crystal; space group; method; remark; result; expt.
Sr5Au2O8; I4/mmm; r2SCAN meta-GGA; -; "B/G ratio 2.50; v_l 4.70 km/s; transverse sound velocity 2.40 km/s; average speed of sound 2.69 km/s; T_Debye 324 K; amorphous limit of the lattice thermal conductivity 0.87 W/(m·K)"; -
Zn(HSeO3)2·2H2O; P2_1/c; r²SCAN+rVV10; -; mean atomic volume 10.2 Å³ per atom; volume 10.73 Å³/atom (diffraction)
RbSrHgCl5; C2/c; r²SCAN+rVV10; -; mean atomic volume 32.9 Å³ per atom; -
SrSc4Si5O17; P2_1/m; r²SCAN+SOC; -; "valence-band spin-splitting energy 0.00 meV; VB spin-splitting coefficient α 0.00 eV Å; conduction band spin-splitting energy 0.00 meV; coefficient α of the linear-in-k spin splitting in the conduction band 0.00 eV Å"; -
Pd7InSi2; I4/mmm; r2SCAN meta-GGA; -; mean atomic volume 15.5 Å³ per atom; -
Ca3Ga2Ge2; C2/m; r2SCAN meta-GGA; -; "Ga 4s electron count per atom (filled states) 1.1; centre of gravity of the occupied Ga 4s states with respect to the Fermi energy -6.99 eV; Ga 4p electron count per atom (filled states) 2.7; centre of gravity of the occupied Ga 4p states with respect to the Fermi energy -2.76 eV; Ge 4s electron count per atom (filled states) 1.5; centre of gravity of the occupied Ge 4s states with respect to the Fermi energy -8.27 eV"; -
CeNi2Al3; P6/mmm; r2SCAN meta-GGA; -; "volume scaling exponent of the magnetic moment 5.36; inverse volume compressibility 104 GPa"; -
BaRu2P2; I4/mmm; r2SCAN meta-GGA; -; ρλ product along the least favorable axis 34.4 ×10⁻¹⁶ Ω m²; -
CaPaV2O8; I-4m2; r2SCAN meta-GGA; -; ΔH_f -3.15 eV/atom; -
CePrN2; R-3m; r2SCAN meta-GGA; -; "mean Bader basin volume V_Bader of Ce 17.8 Å^3; mean Bader basin volume V_Bader of Pr 18.8 Å^3; mean Bader basin volume V_Bader of N 15.5 Å^3"; -
Y2RhGeSi; C2/m; r2SCAN meta-GGA; -; D(E_F) 0.43 per eV per atom; -
Ca2MgPd3Sb4; P-4m2; r2SCAN meta-GGA; -; "L* (CIELAB colour) 65; CIELAB a* 0.00; CIE b* -5; chroma C* 5"; -
NaBiWO4(SO4); I-4; r2SCAN meta-GGA; -; "electron density-of-states effective mass 8.0 m0; effective conduction band density of states (300 K) 5.7e+20 per cm³; ΔE to next CB 0.32 eV; hole effective mass 1.6 m0; hole DOS mass m_dh 4.0 m0; effective density of states in the valence band at 300 K 2e+20 per cm³"; -
ZrNbAu; P4/nmm; r2SCAN meta-GGA; -; "free-carrier plasma frequency 4.65 eV; rms Fermi velocity ⟨v_F²⟩^(1/2) 4.46 ×10⁵ m/s; interconnect figure of merit ρλ 10.6 ×10⁻¹⁶ Ω m²; minimum plasma frequency 3.89 eV; highest plasma frequency ω_p in any direction 4.98 eV; resistivity–mean free path product along the best axis 8.93 ×10⁻¹⁶ Ω m²"; -
CaCoPdGe2; I-4m2; r2SCAN meta-GGA; metallic, and in good metals electrons carry most of the heat; "B/G ratio 1.91; v_l 4.89 km/s; transverse sound velocity 2.72 km/s; average speed of sound 3.03 km/s; T_Debye 346 K; amorphous limit of the lattice thermal conductivity 0.85 W/(m·K)"; -
AgHg2InS4; I-42m; r²SCAN+rVV10; -; "electron density-of-states effective mass 0.054 m0; effective conduction band density of states (300 K) 3.1e+17 per cm³; ΔE to next CB 3.03 eV; hole effective mass 0.67 m0; hole DOS mass m_dh 0.84 m0; effective density of states in the valence band at 300 K 1.9e+19 per cm³"; -